Calculated properties

r2SCAN meta-GGA gives pyrite-type RhSe2 a calculated band gap of 0.00 eV. Experimentally, RhSe2 (IrSe2 structure, Pnma) has an optical gap of 0.6 eV (polycrystal, n-type).
HSEsol predicts that FeCr2O4 (Fd-3m) has an elastic constant C33 of 270 GPa, an elastic constant C44 of 89.8 GPa and an elastic constant C66 of 89.8 GPa. As measured, FeCr2O4 (Fd-3m) has a C44 of 116.7 GPa (chromite, single crystal, 298 K).
HSE06, changed by as much as spin-orbit coupling changes the semilocal one predicts that 2H-SnS2 (P-3m1) (on the r2SCAN+rVV10 structure) has a calculated band gap of 2.32 eV. When it is measured, the band gap is 2.34 eV (indirect absorption edge at 5-300 K).
optB88-vdW predicts that MnP-type CrAs has a volume of 15.8 Å³/atom. Experimentally, it has a volume of 15.57 Å³/atom (diffraction).
r2SCAN+D3 gives monoclinic MoO2 a volume of 10.9 Å³/atom. As measured, it has a volume of 10.96 Å³/atom (diffraction).
revPBE+D3 gives spinel CdCr2O4 (Fd-3m) (remark: in its own antiferromagnetic order) a net moment of 0.00 μB/atom.
r2SCAN+D3 gives Eu2O2(SO4) (C2/c) a volume of 12.3 Å³/atom. In the lab, it shows a volume of 12.36 Å³/atom (diffraction).
BLYP gives orthorhombic Ca2Ge an energy of formation of -0.69 eV/atom.
r2SCAN+D3 gives Li2WO3(TeO3) (P21/c) a lattice constant a of 5.366 Å, a lattice constant b of 12.825 Å, a lattice constant c of 8.460 Å and a cell angle β of 124.90 degrees.
r2SCAN+D4 predicts that rutile ZnF2 (P42/mnm) has a lattice constant a of 4.691 Å and a lattice constant c of 3.123 Å. In the lab, ZnF2 (P42/mnm) shows a = 4.715, c = 3.131 Å.
HSEsol predicts that spinel Si3N4 has a calculated band gap of 4.75 eV. In the lab, it shows a band gap of 4.85 eV (powder, soft X-ray emission and absorption).
TASK gives B4 ZnO (on the r2SCAN structure) a calculated least direct gap of 2.07 eV. In the lab, it shows a band gap of 3.37 eV (wurtzite, bulk).